We ran BEEF-vdW on the (100) surface of RhNiP (space group P4/nmm) (3.5 Å film) and found that its DOS within ~0.2 eV of EF is 0.513 states/eV per atom.
We ran DFT-r2SCAN on a (110) slab of cubic ScZrRu2 (space group No. 225) (4.5 Å film) and found that its mean nearest-neighbour distance is 2.632 Å, its film thickness (nucleus to nucleus) is 2.474 Å and its shortest interatomic distance is 2.605 Å.
We ran HSE12s on a (100) slab of tetragonal ZrInTe (space group No. 139) (8.0 Å film) (remark: doubtful: it includes the strain energy of another functional's geometry) and found that its E_surf is 0.98 J/m².
When the (10-10) surface of Hf2IrAl3 (space group P63/mmc) (9.0 Å film) is calculated with N12, the DOS within ~0.2 eV of EF is 0.930 states/eV per atom.
When Mn3FeB4 (space group Pc) is calculated with DFT-PBEsol, the Mn–neighbour distance averaged over the 7 closest atoms is 2.148 Å and the Fe–neighbour distance averaged over the 7 closest atoms is 2.153 Å.
We ran HISS on Ge substituting for O in tetragonal CuO (space group No. 131) (25% Ge) and found that its DOS within ~0.4 eV of EF is 0.004 states/eV per atom.
When the (100) surface of LaIrRhAs2 (space group P4/nmm) (6.5 Å film) is calculated with MACE-MPA-0 (machine-learned potential), the E_surf is 0.91 J/m².
We ran DFT-PBEsol on Ga substituting for In (site 2 of 3) in orthorhombic Ba2AgZn3In4 (space group No. 21) (1 in 12) and found that its substitution energy E_sub is 0.07 eV.
When monoclinic ZrTaC (space group No. 12) is calculated with AM05 (remark: doubtful: it includes the strain energy of another functional's geometry), the E_form is -0.62 eV/atom.
We ran DFT-r2SCAN on monoclinic SbFeO2F2 (space group No. 15) and found that its a is 11.89 Å, its cell length b is 4.984 Å and its c is 5.509 Å. Measurements on it find a = 11.913, b = 4.96, c = 5.5 Å (single crystal, 293 K, single-crystal X-ray diffraction, on the paper's own axes).
When a (10-10) slab of trigonal Fe2Co3Ge (space group No. 164) (10.3 Å film) is calculated with DFT-r2SCAN, the DOS within ~0.2 eV of EF is 0.396 states/eV per atom, the spin polarization P close to the Fermi level is -22.61 % and the largest on-site spin moment is 3.099 μ_B.
When Ag substituting for Ru (site 3 of 3) in MgY6Ru5 (space group C2/m) (1 in 10) is calculated with DFT-PBEsol, the substitution energy E_sub is -0.47 eV.